Calculated properties

InGa<sub>2</sub>TeSe<sub>2</sub> (P3m1, no. 156) / HSE06+D3 / calculated band gap 1.0 eV
Mg2ZnBN3 (P63/mmc), -2.25% biaxial strain in the (0001) plane / DD-PBE0 / calculated band gap 2.5 eV
Pb7SnSe8 (Fm-3m) / HSE06 / calculated band gap 0.4 eV
L21 FeCo<sub>2</sub>Ge, -3% biaxial strain in the (110) plane / PBEsol / calculated band gap 0.0 eV
C<sub>12</sub>H<sub>12</sub>N<sub>2</sub>Te<sub>2</sub> (P-1, no. 2) / rVV10 / calculated band gap 1.1 eV
Tl<sub>2</sub>RhF<sub>6</sub> (Fm-3m, no. 225) / PBEsol+DMFT (remark: doubtful: the cells may differ in a second way, such as a distortion that only some of them made, so their differences needn't come from the stated change) / calculated band gap 0.0 eV
Zr<sub>2</sub>TaTe<sub>6</sub> (C2/m, no. 12), +4.5% shear strain between [100] and [010] / r2SCAN+rVV10 / calculated band gap 0.0 eV
V<sub>5</sub>CdC<sub>2</sub> (Immm, no. 71) / r2SCAN+rVV10 / calculated band gap 0.0 eV
Pd<sub>4</sub>Ag<sub>2</sub>ZnGa (P4/mmm, no. 123), on the lattice of Pd4Ag2ZnHg / PBEsol / calculated band gap 0.0 eV
ordered chalcopyrite ZnSnP<sub>2</sub>, -1% biaxial strain in the (001) plane / B3LYP / calculated band gap 2.0 eV; vs expt.: unstrained ZnSnP2 (chalcopyrite, I-42d): band gap 1.64 eV (photoelectrochemical measurement)
wurtzite InP (P6<sub>3</sub>mc, no. 186), -1.6% biaxial strain in the (10-10) plane / LDA / calculated band gap 0.5 eV; vs expt.: InP (P63mc): band gap 1.42 eV (nanostructure, 300 K, photoluminescence)
BaRuO<sub>4</sub> (I4<sub>1</sub>/amd, no. 141) / SCAN / calculated band gap 0.0 eV
La<sub>5</sub>CoSn (P4/mmm, no. 123), -2.4% biaxial strain in the (001) plane / HSE06 / calculated band gap 0.0 eV
InAu<sub>2</sub>Bi (Pmmn, no. 59) / LDA / calculated band gap 0.0 eV
GeSi5C5Sn (Pmm2) / PBEsol / calculated band gap 0.0 eV
Ca2MnSbO6 (C2/m) / r2SCANh (remark: not the ground state) / calculated band gap 2.0 eV
PbS (Cmcm, no. 63), at 6 GPa / HSE06 / calculated band gap 1.4 eV; vs expt.: PbS (cubic, Fm-3m) at ambient pressure: band gap 0.41 eV (298 K)
AsOF (P21), +0.5% biaxial strain in the (010) plane / HSE12 / calculated band gap 5.5 eV
RbLiZrF<sub>6</sub> (P312, no. 149) / r2SCANh / calculated band gap 8.9 eV
ZrSn2S4Se2 (C2/m), -1.5% biaxial strain in the (001) plane / HSE06+D3 / calculated band gap 1.1 eV
C<sub>4</sub>H<sub>12</sub>Br<sub>4</sub>FeP (F-43m, no. 216), at 2 GPa / GW (G0W0@r2SCAN) / calculated band gap 4.1 eV
CaCd2P2 (P-3m1), +2% biaxial strain in the (0001) plane / PBE0@PBE / calculated band gap 1.9 eV; vs expt.: unstrained CaCd2P2 (P-3m1): band gap 1.58 eV (powder, photoluminescence)
CoIn<sub>2</sub>Si<sub>2</sub> (C2/m, no. 12), on the lattice of CoAl2Si2 / PBEsol / calculated band gap 0.0 eV
Mo<sub>3</sub>Se<sub>4</sub>Te<sub>2</sub> (P3m1, no. 156), at 3 GPa / GW (G0W0@r2SCAN) / calculated band gap 1.0 eV
omega-phase Ti, +2.4% shear strain between [11-20] and [1-100] / HSE06 / calculated band gap 0.0 eV; vs expt.: unstrained Ti (P63/mmc): band gap 0 eV (a metal, no gap)
Ni4In5 (I4/mmm) / HSE06 / calculated band gap 0.0 eV
CsGeSbI6 (P312) / GW (G0W0@PBE) / calculated band gap 3.5 eV
Sc<sub>2</sub>Co<sub>2</sub>Zn (Immm, no. 71) / PBEsol+DMFT / calculated band gap 0.0 eV
HfO<sub>2</sub> (Pbcn, no. 60), -0.75% uniaxial strain along [001] / PBEsol / calculated band gap 4.8 eV; vs expt.: unstrained HfO2 (phase not stated): band gap 5.8 eV (approximate)
Pb<sub>2</sub>Te<sub>3</sub> (C2/c, no. 15) / HSE06 / calculated band gap 0.8 eV
Sr<sub>4</sub>NbSb<sub>3</sub>O<sub>14</sub> (Cm, no. 8), +2% biaxial strain in the (001) plane / HSE06 / calculated band gap 2.0 eV
ordered NaSbSe<sub>0.5</sub>S<sub>1.5</sub> (R-3m, no. 166) / HSE06 (remark: doubtful: the cell's symmetry or starting geometry may have kept it from a lower structure) / calculated band gap 1.4 eV